Within GAM, BeZnSiGeAs₄ (I4̄, tetragonal) (remark: doubtful) is found to have an electron effective mass of 0.17 electron masses.

Mn at the Ta position in TaP (I4₁md, tetragonal) (5.56% Mn) was studied in HSE06 (remark: doubtful: the moment doesn't fit the electron count, so bands are partly filled on this k-mesh), where its theoretical gap between filled and empty levels equals 0.000 eV, its net spin moment of the cell equals 2.5 μB and its largest spin moment on one atom equals 3.855 μB.

A (101̄0)-oriented surface of ordered Sn₀.₅Ge₀.₂₅Si₀.₂₅ (P3̄m1, trigonal) (7.3 Å film, hydrogen-capped) was studied in HSE06 (remark: doubtful), where its theoretical smallest direct gap equals 0.382 eV.

The (100) surface of Y5SiSe5 (C2/m) (18.2 Å film) was studied in HSE06, where its density of states within about 0.2 eV of the Fermi level equals 0.265 states/eV per atom.

A (001)-oriented surface of AgCu₃In (P1̄, triclinic) (6.1 Å film) was studied in N12, where its work function equals 3.79 eV.

Hf at the Y position in Y₆MoO₁₂ (R3̄, rhombohedral) (1 in 12) was studied in r²SCAN (remark: doubtful: two programs disagree under PBEsol), where its substitution energy equals -0.12 eV.

A (112̄0)-oriented surface of Cs₂PtF₆ (P3̄m1, trigonal) (12.4 Å film) was studied in PET-MAD-S 1.6 (machine-learned potential), where its surface energy equals 0.37 J/m².

B at the C position in TiSiC₂ (P4̄m2, tetragonal) (1 in 16) was studied in GGA-PBEsol, where its net spin moment of the cell equals 1 μB and its largest spin moment on one atom equals 0.279 μB.

Within r²SCAN0, Te at the S position in CuAu-ordered CuAlS₂ (1 in 32) is found to have a theoretical widest gap near the Fermi level of 3.565 eV and a theoretical gap between filled and empty levels of 3.565 eV. Experimentally, undoped CuAlS2 (I-42d) has a band gap of 3.49 eV (300 K, optical).

Ru at the Fe position (site 1 of 4) in Fe₉CoPt₂ (P4/mmm, tetragonal) (1 in 18) was studied in GGA-PBEsol, where its density of states within about 0.4 eV of the Fermi level equals 0.950 states/eV per atom, its spin polarisation near the Fermi level equals -30.71 %, its net spin moment of the cell equals 50.86 μB and its largest spin moment on one atom equals 2.840 μB.

A (001)-oriented surface of Ca₂ZnO₃ (Immm, orthorhombic) (14.5 Å film) was studied in HSE06, where its electron affinity equals 1.10 eV.

Within r²SCAN+D3(BJ), a sheet of Te2SeO7 (Pmn21) (2 layers) is found to have an electron affinity of 4.78 eV.